Cu2InO4Sc [P-3m1] by DFT (PBE) => stiffness matrix element C33 332.7 GPa, stiffness matrix element C44 19.94 GPa, ν_H 0.354, longitudinal wave speed c_L in a polycrystal 5.852 km/s, v_t (polycrystal) 2.781 km/s, Debye temperature derived from elastic moduli 390.1 K
B6TiW2 [R-3m] by DFT (PBEsol) => stiffness matrix element C33 414.4 GPa, stiffness matrix element C44 173.2 GPa, ν_H 0.246, longitudinal wave speed c_L in a polycrystal 7.291 km/s, v_t (polycrystal) 4.233 km/s, Debye temperature derived from elastic moduli 683.5 K
BeSeO4 (beryllium selenate) [I-4] by LAK => stiffness matrix element C33 82.69 GPa, stiffness matrix element C44 36.01 GPa, ν_H 0.179, longitudinal wave speed c_L in a polycrystal 4.781 km/s, v_t (polycrystal) 2.988 km/s, Debye temperature derived from elastic moduli 418.3 K
Ge3C [P3m1] by DFT (PBE) => stiffness matrix element C33 213.6 GPa, stiffness matrix element C44 51.21 GPa
SrSi2 (strontium disilicide) [P-3m1] by DFT (PBE) => stiffness matrix element C33 68.39 GPa, stiffness matrix element C44 41.96 GPa, ν_H 0.246, longitudinal wave speed c_L in a polycrystal 5.440 km/s, v_t (polycrystal) 3.157 km/s, Debye temperature derived from elastic moduli 363.5 K; vs experiment: SrSi2 (P4332): Debye temperature = 380 K (polycrystal, from elastic constants, quoted from Hashimoto et al.)
Ru4GeSi3 [R3] by DFT (PBEsol) => stiffness matrix element C33 399.6 GPa, stiffness matrix element C44 96.09 GPa
TlSbTe2 (thallium antimony ditelluride) [R-3m] by DFT (PBE) => stiffness matrix element C33 38.63 GPa, stiffness matrix element C44 24.46 GPa, ν_H 0.245, longitudinal wave speed c_L in a polycrystal 2.788 km/s, v_t (polycrystal) 1.620 km/s, Debye temperature derived from elastic moduli 164.0 K
Ca2O6TiZr [P4mm] by DFT (PBEsol) => stiffness matrix element C33 98.40 GPa, stiffness matrix element C44 21.61 GPa, ν_H 0.340, longitudinal wave speed c_L in a polycrystal 6.325 km/s, v_t (polycrystal) 3.116 km/s, Debye temperature derived from elastic moduli 442.7 K
AlIn3N4 [P3m1] by DFT (PBEsol) => stiffness matrix element C33 274.5 GPa, stiffness matrix element C44 52.28 GPa, ν_H 0.318, Vickers hardness H_V from an empirical formula 9.245 GPa, longitudinal wave speed c_L in a polycrystal 6.062 km/s, v_t (polycrystal) 3.130 km/s
CaBaHf2O6 [P4/mmm] by DFT (PBE) => stiffness matrix element C33 330.1 GPa, stiffness matrix element C44 68.96 GPa, ν_H 0.262, longitudinal wave speed c_L in a polycrystal 6.222 km/s, v_t (polycrystal) 3.532 km/s, Debye temperature derived from elastic moduli 481.6 K
Si2Sn [P3m1] by r2SCAN meta-GGA => stiffness matrix element C33 156.5 GPa, stiffness matrix element C44 43.39 GPa, ν_H 0.225, Vickers hardness H_V from an empirical formula 7.310 GPa, longitudinal wave speed c_L in a polycrystal 5.899 km/s, v_t (polycrystal) 3.515 km/s
GeSi [I-4m2] by GFN1-xTB (tight binding) => stiffness matrix element C33 116.0 GPa, stiffness matrix element C44 47.79 GPa, ν_H 0.285, Vickers hardness H_V from an empirical formula 5.970 GPa, longitudinal wave speed c_L in a polycrystal 6.023 km/s, v_t (polycrystal) 3.301 km/s
InO3Sc [R32] by DFT (PBE) => stiffness matrix element C33 213.0 GPa, stiffness matrix element C44 63.97 GPa, ν_H 0.320, longitudinal wave speed c_L in a polycrystal 6.741 km/s, v_t (polycrystal) 3.470 km/s, Debye temperature derived from elastic moduli 495.3 K
β-indium(II) selenide [P63/mmc] by DFT-LDA => stiffness matrix element C33 36.68 GPa, stiffness matrix element C44 8.00 GPa, ν_H 0.284
CdZnTe2 [R3m] by DFT (PBEsol) => stiffness matrix element C33 81.13 GPa, stiffness matrix element C44 15.76 GPa, ν_H 0.325, longitudinal wave speed c_L in a polycrystal 3.441 km/s, v_t (polycrystal) 1.753 km/s, Debye temperature derived from elastic moduli 186.2 K
AlO6ScY2 [P-6m2], in the ScIn2AlO6 lattice by DFT (PBE) => stiffness matrix element C33 280.6 GPa, stiffness matrix element C44 92.16 GPa, ν_H 0.326, longitudinal wave speed c_L in a polycrystal 8.031 km/s, v_t (polycrystal) 4.080 km/s, Debye temperature derived from elastic moduli 590.8 K
C2HfN2Nb3 [P-6m2], in the TiNb3C2N2 lattice by DFT (PBE) => stiffness matrix element C33 680.0 GPa, stiffness matrix element C44 121.2 GPa
2H-MoS2 [P63/mmc], at 1 GPa by rev-vdW-DF2 => stiffness matrix element C33 70.53 GPa, stiffness matrix element C44 21.47 GPa; vs experiment: MoS2 (2H, P63/mmc) at ambient pressure: C33 = 52 GPa (picosecond interferometry); MoS2 (P63/mmc) at ambient pressure: C44 = 18.9 GPa (approximate, from bulk shear-mode frequency via linear chain model, Raman interlayer shear mode)
LiBeAs [P4/nmm] by WC => stiffness matrix element C33 114.6 GPa, stiffness matrix element C44 37.02 GPa, ν_H 0.243, longitudinal wave speed c_L in a polycrystal 5.703 km/s, v_t (polycrystal) 3.321 km/s, Debye temperature derived from elastic moduli 452.5 K
SSe3TiW [P3m1] by GFN1-xTB (tight binding) => stiffness matrix element C33 79.00 GPa, stiffness matrix element C44 1.94 GPa
AlCdHg4Sr2 [R-3m] by DFT (PBE) => stiffness matrix element C33 38.58 GPa, stiffness matrix element C44 5.20 GPa
tetragonal lead(II) titanate by DFT (PBE) => stiffness matrix element C33 45.29 GPa, stiffness matrix element C44 34.12 GPa, ν_H 0.251, longitudinal wave speed c_L in a polycrystal 4.010 km/s, v_t (polycrystal) 2.314 km/s, Debye temperature derived from elastic moduli 316.9 K; vs experiment: C33 = 105 GPa (single crystal, Brillouin scattering), C44 = 69 GPa (tetragonal), Poisson's ratio = 0.2 (perovskite, ceramic, approximate), Debye temperature = 337 K (polycrystal, calorimetric, specific heat)
IMg2P [R3m] by PBE+D3(BJ) => stiffness matrix element C33 36.62 GPa, stiffness matrix element C44 5.61 GPa, ν_H 0.338
KNbS3 [R3m] by DFT (PBEsol) => stiffness matrix element C33 78.38 GPa, stiffness matrix element C44 11.64 GPa, ν_H 0.349, longitudinal wave speed c_L in a polycrystal 4.950 km/s, v_t (polycrystal) 2.381 km/s, Debye temperature derived from elastic moduli 280.8 K
Na2TaNbO6 [P4/mmm] by DFT-LDA => stiffness matrix element C33 484.0 GPa, stiffness matrix element C44 77.26 GPa, ν_H 0.270, longitudinal wave speed c_L in a polycrystal 7.980 km/s, v_t (polycrystal) 4.477 km/s, Debye temperature derived from elastic moduli 648.0 K
wurtzite cadmium(II) selenide by DFT-LDA => stiffness matrix element C33 90.68 GPa, stiffness matrix element C44 13.27 GPa; vs experiment: C33 = 83.6 GPa (hexagonal, single crystal, constant electric field), C44 = 13 GPa (hexagonal, 298 K, ultrasound)
Ba3O9Sn2Zr [P-3m1] by DFT (PBE) => stiffness matrix element C33 256.3 GPa, stiffness matrix element C44 89.07 GPa
O5Rb2Sn2 [P4/mmm] by DFT (PBE) => stiffness matrix element C33 89.29 GPa, stiffness matrix element C44 30.75 GPa, ν_H 0.283
MgInCH [P4/mmm] by DFT (PBEsol) => stiffness matrix element C33 218.2 GPa, stiffness matrix element C44 42.98 GPa
BaO2SeZr [P4/mmm] by DFT (PBE) => stiffness matrix element C33 153.5 GPa, stiffness matrix element C44 35.87 GPa, ν_H 0.248, longitudinal wave speed c_L in a polycrystal 5.644 km/s, v_t (polycrystal) 3.268 km/s, Debye temperature derived from elastic moduli 396.1 K
cristobalite-like boron orthophosphate by r2SCAN meta-GGA => stiffness matrix element C33 177.7 GPa, stiffness matrix element C44 70.42 GPa, ν_H 0.118, longitudinal wave speed c_L in a polycrystal 7.384 km/s, v_t (polycrystal) 4.859 km/s, Debye temperature derived from elastic moduli 723.2 K
ClF2Rb [R-3m] by DFT (PBEsol) => stiffness matrix element C33 53.10 GPa, stiffness matrix element C44 11.24 GPa, ν_H 0.295, longitudinal wave speed c_L in a polycrystal 3.184 km/s, v_t (polycrystal) 1.718 km/s, Debye temperature derived from elastic moduli 214.1 K